With HISS, we obtain for Na2IrF6 (sodium hexafluoroiridate(IV)) [P-31m, No. 162] (at 7.5 GPa) a largest spin moment on one atom of 0.647 μB.

With rVV10, we obtain for C14H24Si2 [C2/m, No. 12] (remark: doubtful) a mean electron effective mass of 2.58 electron masses.

With DFT-r2SCAN, we obtain for ScMnFe2C [P4/mmm] (remark: doubtful) a formation energy of -0.06 eV per atom.

With MS2, we obtain for Sn2Ge2Si3 [R3m, No. 160] (remark: doubtful: it includes the strain energy of another functional's geometry) a formation energy of 0.13 eV per atom.

With r2SCAN-L, we obtain for Cu2CdSnS2Se2 [P1] (P1 order with 50% unlike pairs) (remark: doubtful: it includes the strain energy of another functional's geometry) an energy relative to the C2 order of 14.55 meV/atom.

Calculations on YLuN2 [P-3m1, No. 164] (+1.2% biaxial strain parallel to (0001)) with PET-MAD-S 1.6 (machine-learned potential) yield an energy relative to the unstrained cell of 4.532 meV/atom and a mean in-plane stress, positive in tension of 4.266 GPa.

With DFT-HSE06, we obtain for C10H22MnN4O16P4 [P-1, No. 2] (at 5 GPa) a net magnetic moment of 0.09 μB per atom.

With DFT-HSE06, we obtain for Bi2O2Se (bismuth oxyselenide) [I4/mmm, No. 139] a theoretical band gap of 1.13 eV.

With DFT-PBEsol, we obtain for Co2Pd2Pt [I4mm, No. 107] a longitudinal speed of sound in a polycrystal of 5.168 km/s, a transverse speed of sound in a polycrystal of 2.662 km/s and an elastic Debye temperature of 376.2 K.

With DFT-r2SCAN, we obtain for Sc3AlO [Pm-3m] (-3% biaxial strain in the (111) plane) a lattice constant a of 4.322 Å, a density of 3.664 g/cm³, a mean distance to the nearest neighbour of 2.330 Å, a shortest distance from O to its first shell of neighbours of 2.161 Å, a longest distance from O to its first shell of neighbours of 2.161 Å and a strain normal to the (111) plane of 1.909 %.

Calculations on A15 Mo3Pt [Pm-3n] with r2SCAN+rVV10 yield a volume of 15.4 Å³ per atom. Experiment gives Mo3Pt (Pm-3n) a volume of 15.50 Å³/atom (diffraction).

Calculations on Nb7Co6 [R-3m, No. 166] (at 12 GPa) with DFT-PBEsol yield a density of states within about 0.4 eV of the Fermi level of 1.001 states/eV per atom.

Calculations on Ce2CoRuSi2 [P-4m2, No. 115] with DFT-r2SCAN yield a density of states within about 0.2 eV of the Fermi level of 0.833 states/eV per atom, a spin polarisation near the Fermi level of 50.91 % and a largest spin moment on one atom of 0.879 μB.

With DFT-HSE06, we obtain for NbCo6Ag5 [Cmmm, No. 65] (remark: doubtful) a formation energy of 0.14 eV per atom.

Calculations on HfZnGa [P63/mmc, No. 194] with DFT-HSE06 yield a theoretical band gap of 0.00 eV.

Calculations on ordered CdSe0.5Te0.5 [P3m1, No. 156] with MACE-MPA-0 (machine-learned potential) yield a volume of 33.5 Å³ per atom.